Computed values

MACE-MPA-0 (machine-learned potential) run on MgRh₅ (P6̄2m), under biaxial strain of -1% in the (0001) plane finished: volume per atom = 14.1 Å^3/atom
DFT-r2SCAN run on CuPd₂Sc₃ (P4/mmm) finished: volume per atom = 17.6 Å^3/atom
DFT-HSE06 run on Ag₅In (P6̄2m) finished: volume per atom = 18.3 Å^3/atom
DFT-PBEsol run on ordered Hf₀.₅Zr₀.₅O₂ (Cmmm), under an applied pressure of 12 GPa finished: volume per atom = 11.9 Å^3/atom
PET-MAD-S 1.6 (machine-learned potential) run on ordered Sr₀.₅Ca₀.₅S (P4/mmm), under biaxial strain of +3% in the (001) plane finished: volume per atom = 26.8 Å^3/atom
DFT-HSE06 run on Au₂MgMnN₂Ni₄ (I4/mmm) (remark: not the ground state; doubtful) finished: volume per atom = 12.1 Å^3/atom
WC run on GaLiO₂ (I4̄2d) finished: volume per atom = 10.9 Å^3/atom [expt.: GaLiO2 (Pna21): volume 10.75 Å³/atom (diffraction)]
DFT-PBEsol run on CN₂O₂Y₂ (P6₃/mmc), uniaxially strained by +1.5% along [0001] finished: volume per atom = 13.7 Å^3/atom
r2SCAN+rVV10 run on Pb₅S₂SnTe₄ (Pm), under biaxial strain of -1.2% in the (100) plane finished: volume per atom = 30.8 Å^3/atom
MACE-MPA-0 (machine-learned potential) run on Co2FeGa (P4/mmm) finished: volume per atom = 11.9 Å^3/atom [expt.: Co2FeGa (Fm-3m): volume 11.80 Å³/atom (diffraction)]
DFT (LDA) run on AsGeMgP (I2₁2₁2₁) finished: volume per atom = 22.6 Å^3/atom
DFT-r2SCAN run on In2GaAlTe4 (C2) finished: volume per atom = 33.8 Å^3/atom
PET-OMat-S (machine-learned potential) run on Co₄Rh (I4/m) finished: volume per atom = 11.7 Å^3/atom
DFT-r2SCAN run on Ge3N4 (P31c), -1.2% uniaxial strain along [11-20] finished: volume per atom = 12.3 Å^3/atom
SevenNet-0 (machine-learned potential) run on InSbO2 (P63/mmc) finished: volume per atom = 16.6 Å^3/atom
DFT-r2SCAN run on AlPSi (P3m1), uniaxially strained by -4.5% along [0001] finished: volume per atom = 19.9 Å^3/atom
MACE-MPA-0+D3(BJ) (machine-learned potential) run on Cu₂In₂O₃S (Cm) (remark: doubtful: the cells may differ in a second way, such as a distortion that only some of them made, so their differences needn't come from the stated change) finished: volume per atom = 14.6 Å^3/atom
DFT-HSE06 run on PbRh₁₀Sn (C2/m), uniaxially strained by +1% along [100] finished: volume per atom = 14.7 Å^3/atom
LAK run on AsGa₂In₂P₃ (Fmm2) finished: volume per atom = 24.5 Å^3/atom
PET-OMAD-S (machine-learned potential) run on Ca₄PbSnTe₆ (C2/m) finished: volume per atom = 31.8 Å^3/atom
MACE-MPA-0 (machine-learned potential) run on Mn₃NPt antiperovskite (remark: not the ground state) finished: volume per atom = 11.9 Å^3/atom [expt.: volume 12.53 Å³/atom (diffraction)]
DFT-PBEsol run on scheelite LuNbO₄ finished: volume per atom = 11.7 Å^3/atom
DFT-r2SCAN run on Au₅Mo (Cmmm) (remark: not the ground state) finished: volume per atom = 17.6 Å^3/atom
PET-OMat-S (machine-learned potential) run on AsMn₂ (P4/nmm) finished: volume per atom = 13.9 Å^3/atom [expt.: volume 14.86 Å³/atom (diffraction)]
DFT-PBEsol run on AsBSi₂ (I4̄2d), under an applied pressure of 1.5 GPa finished: volume per atom = 15.9 Å^3/atom
r2SCAN+rVV10 run on Ti2SSeTe2 (P3m1) finished: volume per atom = 24.3 Å^3/atom
DFT-PBEsol run on CsLiO₄S (F4̄3m) finished: volume per atom = 16.9 Å^3/atom [expt.: CsLiO4S (Pnma): volume 16.25 Å³/atom (diffraction)]
MS2 run on ordered RbSe₀.₇₅S₀.₂₅ (P3m1) finished: volume per atom = 37.8 Å^3/atom
r2SCAN+D4 run on InN (F4̄3m) finished: volume per atom = 15.5 Å^3/atom [expt.: InN (P63mc): volume 15.39 Å³/atom (diffraction)]
DFT (LDA) run on NTi₂ (Pmmn) finished: volume per atom = 11.9 Å^3/atom [expt.: NTi2 (I41/amd): volume 12.58 Å³/atom (diffraction)]
PET-OMat-S (machine-learned potential) run on AuLaSn (P6₃mc), under biaxial strain of +1% in the (0001) plane finished: volume per atom = 26.7 Å^3/atom
rSCAN run on Ga3BP4 (P-4m2), +0.75% biaxial strain in the (001) plane finished: volume per atom = 18.1 Å^3/atom